DFT results

At the HSE06@PBE level, monoclinic AgLiNbO6Ta [C2, #5] shows a calculated minimum vertical band gap of 4.670 eV.
At the HSE level, Sc2Ge2Te5 [P-3m1] (+1.5% biaxial strain in the (0001) plane) shows a calculated minimum vertical band gap of 1.039 eV.
As measured, unstrained AsGa (F-43m) has a volume of 22.59 Å³/atom (diffraction). At the Tersoff (force field) level, cubic AsGa ((001)-plane biaxial strain: +3%) shows a volume of 23 Å³ per atom.
At the GGA-PBE level, CuAu-ordered In0.5Ga0.5P [P-4m2, #115] shows a volumetric mass density of 4.346 g/cm^3, a mean nearest-neighbour distance of 2.449 Å, a cell parameter a of 4.042 Å, a lattice constant c of 5.763 Å and a mean P-site bond distance (CN = 4) of 2.484 Å.